Calculated properties

According to DFT-r2SCAN, the (010) surface of CsZnScTe3 (Cmcm) has a surface formation energy of 0.21 J/m2. As measured, Cu4O3 (I41/amd) has an ordered moment of 0.46 μB (single crystal, for Cu, single-crystal neutron diffraction). At the r2SCAN+U+rVV10 level, paramelaconite (Cu4O3) shows a largest atom-resolved magnetic moment of 0.64 Bohr magnetons, a magnetisation μ0M of 0.00 T and an energetic preference for ferromagnetism over the lowest-lying alternative ordering of -19 meV per magnetic atom. According to DD-r2SCANH with spin-orbit coupling, ZnGaPS (#31) has a calculated bandgap energy of 2.95 eV. At the DFT-r2SCAN level, Li47TcO23N (#6) shows a density ρ of 2.37 g/cm3, a signed distance to the hull of all other phases (positive above) of 155 meV/atom and an atomization energy per atom of 3.86 eV/atom. According to r2SCAN+rVV10, a (0 0 1)-oriented surface of Cs2PdTe2 (#71) has a surface formation energy of 0.41 J/m2. According to DFT-r2SCAN, Mn5Ga2B2 (Cmce) has a largest atom-resolved magnetic moment of 2.79 Bohr magnetons, a magnetisation μ0M of 0.00 T, a spin polarization ratio at the Fermi energy (absolute value) of 0.00 % and an energetic preference for ferromagnetism over the lowest-lying alternative ordering of -69 meV per magnetic atom. Experiment gives Ga2S3 (Cc) a formation enthalpy of -1.07 eV/atom (298 K, thermochemical tables). At the r2SCAN+rVV10 level, Ga2S3 (#44) shows a formation energy per atom of -0.78 eV/atom. According to DFT-r2SCAN, a (0 1 0)-oriented surface of Sc4ZrN5 (#71) has an E_vac − EF of 2.37 eV. At the DFT-r2SCAN level, a (01-13)-oriented surface of LaCu3As2 (#164) shows an E_vac − EF of 4.13 eV. At the DFT-r2SCAN level, a (0 0 1)-oriented surface of SrCaTiO4 (#57) shows a surface formation energy of 0.96 J/m2. At the DFT-r2SCAN level, a (0 1 0)-oriented surface of NbSi (#63) shows a surface formation energy of 1.74 J/m2. According to DFT-r2SCAN, RbSc4Zr3N8 (#166) has a magnetization M of 0.00 Bohr magnetons per atom. At the DFT-r2SCAN level, Ir2SnSb (#59) shows an atomic volume of 19.4 Å3/atom. At the DFT-r2SCAN level, TlBa2SbO6 (#12) shows a magnetization M of 0.00 Bohr magnetons per atom. At the DFT-r2SCAN level, GaAl2N3 (#169) shows a density ρ of 4.28 g/cm3, a signed distance to the hull of all other phases (positive above) of 3 meV/atom and an atomization energy per atom of 5.37 eV/atom. At the DFT-r2SCAN level, a (0 4 1)-oriented surface of CaNiGa2 (#63) (non-spin-polarized) shows an E_vac − EF of 3.53 eV.